With r²SCAN+rVV10, we obtain for TaNi2Te3 [P21/m] a net magnetic moment of 0.00 μB per atom. Calculations on the (100) surface of MnFeGa [Pnma] with r²SCAN yield a surface energy of 1.67 J/m². Calculations on LiRbO [Pnma, No. 62] with HSE yield a calculated band gap of 3.79 eV. With r²SCAN, we obtain for Heusler AlZrCo2 a volume of 14.1 Å³ per atom. Calculations on the (101) surface of Cd2SnO4 [Pbam] with r²SCAN+rVV10 yield a surface energy of 1.36 J/m². Calculations on Ga3Co2Ca [Cmcm, No. 63] with r²SCAN yield a volume of 16.4 Å³ per atom. Calculations on BiGaO3 [Pcca] with HSE yield a calculated least direct gap of 3.17 eV and a calculated band gap with spin-orbit coupling of 2.91 eV. With r²SCAN, we obtain for SnCo8Sc3 [P3m1, No. 156] a density of 7.29 g/cm³, an energy above competing phases of 28 meV/atom, a cohesive energy of 4.64 eV/atom and a states at Fermi level of 0.72 per eV per atom. With r²SCAN, we obtain for γ-phosphorus(V) nitride a shear modulus of 129 GPa and a Young's modulus of 298 GPa. With HSE, we obtain for GaLiSi2O6 clinopyroxene [C2/c, No. 15] a calculated least direct gap of 6.67 eV. With r²SCAN, we obtain for SrCaO4 [C2, No. 5] a shear modulus of 39 GPa and a Young's modulus of 102 GPa. With r²SCAN, we obtain for AlMn2 [I4/mmm, No. 139] a shear modulus of 76 GPa and a Young's modulus of 177 GPa. With r²SCAN+U, we obtain for TaMnO4 [P-1, No. 2] a volume of 11.1 Å³ per atom. With r²SCAN, we obtain for SnCo2Sc [Fm-3m, No. 225] a shear modulus of 88 GPa and a Young's modulus of 213 GPa. With HSE, we obtain for Ge3Te2S [P-3m1, No. 164] a calculated least direct gap of 0.38 eV. With HSE, we obtain for HfOS (hafnium oxysulfide) [P213, No. 198] a calculated least direct gap of 4.78 eV. Calculations on PrKSiS4 [P21, No. 4] with a fit to the RPA's screening (on r²SCAN's bands) yield an inverse range of the screening of 1.23 Å⁻¹. With r²SCAN, we obtain for the SnRh2Mg(111) surface [Fm-3m, No. 225] a work function of 3.57 eV. With r²SCAN, we obtain for Pt4Th2P3 [I-4m2, No. 119] a volume of 18.6 Å³ per atom. Calculations on Ge2As2Se5 [P-3m1, No. 164] with HSE yield a calculated band gap of 0.60 eV. With r²SCAN, we obtain for Sc2Co2O3Se2 [Immm, No. 71] a density of 4.90 g/cm³, an energy above competing phases of 277 meV/atom and a cohesive energy of 5.45 eV/atom. With r²SCAN, we obtain for AlCuGeS4 [I-4, No. 82] a shear modulus of 30 GPa and a Young's modulus of 76 GPa. With r²SCAN, we obtain for BeMgSi2As4 [I-4, No. 82] a mean linear thermal expansion at 300 K in the full quasi-harmonic approximation by r2SCAN of 5.7 10⁻⁶/K, a share of the positive part of the expansion at 300 K that modes with a negative Grüneisen parameter cancel, by r2SCAN of 11 %, a lowest thermal expansion in any direction at 300 K by r2SCAN of 3.9 10⁻⁶/K and a highest thermal expansion in any direction at 300 K by r2SCAN of 6.5 10⁻⁶/K. In the lab, SrP (P-62m) shows a volume of 28.14 Å³/atom (diffraction). With HSE, we obtain for SrP [P-62m, No. 189] a volume of 28.3 Å³ per atom.